Compound & Symmetry & Case & experiment & Method & Remark & Result \\
\hline
Ti4AlO2 & P6_3/mmc, hexagonal & - & - & r²SCAN & - & formation energy per atom -1.77 eV atom⁻¹ \\
RaTiN2 & P2_1/c, monoclinic & - & - & r²SCAN+rVV10 & - & magnetic moment per atom 0.00 Bohr magnetons per atom \\
LaTi7N8 & Fm-3m & - & - & r²SCAN & - & crystal density 5.78 g/cm3; cohesive energy 6.35 eV atom⁻¹; density of states at the Fermi level 0.445 per eV per atom \\
NaNiAsO4 & R-3, rhombohedral & - & - & r²SCAN+U & - & magnetic moment per atom 0.00 Bohr magnetons per atom \\
CuAsF6 & R-3 & - & - & r²SCAN & - & average volume per atom 12.9 Å³/atom \\
BeGaAlO4 & Pnma, orthorhombic & - & - & PBEsol & - & average volume per atom 8.6 Å³/atom \\
silver(I) iodide & P4/nmm, tetragonal & (203) surface & - & r²SCAN+rVV10 & perhaps lowered by a distortion & γ_surf 0.26 J/m² \\
Cr(HF2)3 & R-3, rhombohedral & - & - & r²SCAN+U+rVV10 & the magnetic order is undecided & largest local moment 2.42 μB; μ_0M_s 0.33 T; energy by which FM order is favored over the best competing order 0.0 meV per magnetic atom \\
NaCl-type cadmium(II) sulfide & - & - & CdS (greenockite, P63mc): density 4.9 g/cm³ (298 K, specific gravity) & PBEsol & - & crystal density 6.10 g/cm3; decomposition energy ΔEd (compound minus competing phases) 84 meV/atom \\
Ca2Mo3O8 & P-1, triclinic & - & - & r²SCAN+U+rVV10 & - & magnetic moment per atom 0.15 Bohr magnetons per atom \\
Ca5Mo2Re6O32 & P-1, triclinic & - & - & r²SCAN & - & surface energy weighted by Wulff facet area fractions 0.32 J/m²; fractional area of the dominant set of symmetry-equivalent faces on the Wulff polyhedron 34 %; flatness of the crystal's equilibrium form 1.42; crystal elongation from the Wulff construction 1.15; sphericity of the Wulff shape 0.87; ΔEf (5 nm particle) -2.235 eV atom⁻¹ \\
Lu6MgPt7 & R-3 & (3-2-12) surface & - & r²SCAN & - & γ_surf 1.24 J/m² \\
Sr3Au2 & R-3, rhombohedral & - & volume 32.59 Å³/atom (diffraction) & r²SCAN+rVV10 & - & average volume per atom 32.5 Å³/atom \\
LaDyAl2O6 & R32 & (02-21) surface & - & r²SCAN & - & γ_surf 1.60 J/m² \\
Ca2TiGeO6 & P2_1/c, monoclinic & - & - & r²SCAN & - & average volume per atom 10.7 Å³/atom \\
hydroxylherderite (CaBe(PO4)(OH)) & - & - & - & r²SCAN+U, scaled to measurement & - & Eem(Mn²⁺) from r²SCAN+U 2.10 eV \\
ordered Na0.5Li1.5MgGeSe4 & P1, triclinic & - & - & HSEsol & - & calculated Eg^dir 2.59 eV; calculated band gap including spin-orbit coupling 2.55 eV; crystal density 3.65 g/cm3; decomposition energy ΔEd (compound minus competing phases) 27 meV/atom \\
Ge3TeSe2 & P3m1, trigonal & (10-11) surface & - & r²SCAN+D4 & - & γ_surf 0.43 J/m² \\
Au3IrSb4P8F48 & P-1, triclinic & - & - & HSE06+D3 & - & calculated Eg^dir 2.55 eV; crystal density 3.90 g/cm3 \\
NaMo3Se3 & P63/m & - & - & r²SCAN+rVV10 & - & incompressibility 47 GPa \\
Sr5LaSn4O14 & Cm, monoclinic & - & - & r²SCAN+rVV10 & - & average volume per atom 14.5 Å³/atom \\
Cs16Rb8La8H4OF42 & P1, triclinic & (110) surface & - & r²SCAN & perhaps lowered by a distortion & γ_surf 0.25 J/m² \\
ZnTa2N4 & Fd-3m, cubic & (311) surface & - & r²SCAN & - & γ_surf 1.73 J/m² \\
Si9P4S12 & I-43m, cubic & - & - & r²SCAN & - & incompressibility 31 GPa \\
CdIn2GeN4 & I-4 & - & - & the study of doping limits (r²SCAN+rVV10, against HSE06's band edges) & - & p-type dopability limit above the valence band edge 2.22 eV; upper limit of the Fermi level under n-type doping, measured down from the CBM -1.69 eV \\
Tl2ZnO4 & Fd-3m & - & - & HSE06 & - & formation energy per atom -0.79 eV atom⁻¹ \\
RbTlCa2Re2O10 & P4/nmm, tetragonal & - & - & r²SCAN & - & crystal density 4.97 g/cm3; decomposition energy ΔEd (compound minus competing phases) 10 meV/atom; cohesive energy 5.37 eV atom⁻¹ \\
FeCoPt2 & I4/mmm, tetragonal & - & - & r²SCAN & - & crystal density 15.35 g/cm3; decomposition energy ΔEd (compound minus competing phases) -28 meV/atom; cohesive energy 5.48 eV atom⁻¹; density of states at the Fermi level 0.43 per eV per atom \\
Ca2WTeO8 & Pnc2, orthorhombic & - & - & r²SCAN & - & shear modulus μ 40 GPa; Young's modulus 106 GPa \\
Ag3Ge5As6 & I-43m, cubic & - & - & r²SCAN & - & magnetic moment per atom 0.00 Bohr magnetons per atom \\
SrVSi2O6 & C2/c, monoclinic & - & - & HSE06 & - & calculated Eg^dir 3.46 eV \\
K4CuCl5 & C2/m, monoclinic & - & - & r²SCAN & - & crystal density 2.17 g/cm3; decomposition energy ΔEd (compound minus competing phases) 25 meV/atom; cohesive energy 3.27 eV atom⁻¹ \\